DFT results

CdMg2O4Zn (space group P4/mmm), uniaxially strained by -1% along [110]
functional: PET-OMat-S (machine-learned potential)
atomic volume: 11.0 A^3/atom

LaYV2O6 (space group P-3m1), spins alternating (0001) planes
functional: GGA-PBEsol
atomic volume: 13.0 A^3/atom

GeSiSn2 (space group P-4m2), biaxial ε_∥ = +1%, (001) plane
functional: PBE+D3(BJ)
atomic volume: 28.5 A^3/atom

Nb3Ta3PtAl (space group R3), +0.75% biaxial strain in the (0001) plane
functional: GGA-PBEsol
atomic volume: 17.1 A^3/atom

AlGaIn2N4 (space group Cm)
functional: PET-MAD-S 1.6+D3(BJ) (machine-learned potential)
atomic volume: 13.0 A^3/atom

Pd2NiB3 (space group Cmcm), +1% uniaxial strain along [010]
functional: CHGNet 0.3.0 (machine-learned potential)
atomic volume: 9.9 A^3/atom

GaLi2 (space group Cmcm), biaxial ε_∥ = +0.5%, (010) plane
functional: GGA-PBEsol
atomic volume: 15.4 A^3/atom
observed: unstrained GaLi2 (Cmcm): volume 15.83 Å³/atom (diffraction)

CoMo2RuSi2 (space group Pmmm), biaxial ε_∥ = +2.4%, (001) plane
functional: GGA-PBE
atomic volume: 15.8 A^3/atom

21R-CSi (space group R3m), uniaxially strained by +3% along [0001]
functional: PET-MAD-S 1.6+D3(BJ) (machine-learned potential)
atomic volume: 10.5 A^3/atom
observed: unstrained CSi (P3m1): volume 10.33 Å³/atom (diffraction)

Ge3Pt4Si (space group Pm), biaxial ε_∥ = -0.5%, (010) plane
functional: MACE-MPA-0 (machine-learned potential)
atomic volume: 16.3 A^3/atom

CuIr (space group P4/mmm)
functional: SevenNet-l3i5 (machine-learned potential)
atomic volume: 13.6 A^3/atom

Bi3InN4 (space group I4/mmm)
functional: PET-OMAD-S (machine-learned potential)
atomic volume: 15.5 A^3/atom

FeMnNiPt (space group Pmmm)
functional: GGA-PBEsol
atomic volume: 12.3 A^3/atom

AuNi3PtZn3 (space group P-4m2)
functional: PET-OMat-S (machine-learned potential)
atomic volume: 13.4 A^3/atom

YScN2 (space group C2/m)
functional: GGA-PBE
atomic volume: 13.2 A^3/atom

AlAuHf (space group F-43m)
functional: optB88-vdW
atomic volume: 20.5 A^3/atom

Ge2Ni3Pt5Si6 (space group Pm), uniaxially strained by +2.25% along [100]
functional: PET-OMat-S (machine-learned potential)
atomic volume: 14.7 A^3/atom

C6NbTa5 (space group P-6)
functional: GGA-PBE
atomic volume: 12.3 A^3/atom

GaIn3O6 (space group R3)
functional: r²SCAN
atomic volume: 12.0 A^3/atom

cubic BaO3Ru, at 4 gigapascals
functional: r²SCAN
remark: doubtful
atomic volume: 12.7 A^3/atom
observed: BaO3Ru (R-3m) at ambient pressure: volume 13.78 Å³/atom (diffraction)

Cl2Mg (space group P42/mnm), biaxial ε_∥ = +2%, (001) plane
functional: PBE+D3
atomic volume: 23.1 A^3/atom
observed: unstrained Cl2Mg (P-3m1): volume 22.68 Å³/atom (diffraction)

ZrO2 (space group P42/nmc), -1.5% biaxial strain in the (001) plane
functional: rev-vdW-DF2
atomic volume: 11.2 A^3/atom
observed: unstrained ZrO2 (P42/nmc): volume 11.13 Å³/atom (diffraction)

BaCaHf2O6 (space group I-42m)
functional: GGA-PBE
atomic volume: 14.0 A^3/atom

Ge
functional: r²SCAN
atomic volume: 22.9 A^3/atom
observed: volume 22.63 Å³/atom (diffraction)

HfO6SnZn2 (space group R3)
functional: GGA-PBE
atomic volume: 11.8 A^3/atom

Ge5Se2Te3 (space group R-3m), at 1.5 gigapascals
functional: r²SCAN
atomic volume: 24.1 A^3/atom

CsF6Na2Sc (space group I4/m)
functional: PET-MAD-S 1.6+D3(BJ) (machine-learned potential)
atomic volume: 18.1 A^3/atom

S2W (space group P21/c), uniaxially strained by -2% along [001]
functional: GGA-PBEsol
atomic volume: 16.5 A^3/atom
observed: unstrained S2W (R3m): volume 17.74 Å³/atom (diffraction)

Tl2PbO3 (space group Cmcm)
functional: GGA-PBEsol
atomic volume: 19.2 A^3/atom

MoO9Re2 (space group Cmmm)
functional: GGA-PBE
atomic volume: 15.1 A^3/atom

Cd2Cl6Zn (space group C2/m), biaxial ε_∥ = +1.6%, (010) plane
functional: PBE+D3(BJ)
atomic volume: 24.4 A^3/atom

Ge2NbSi2Ti3 (space group Pmmm), at 2.5 gigapascals
functional: PET-OMat-S (machine-learned potential)
atomic volume: 15.5 A^3/atom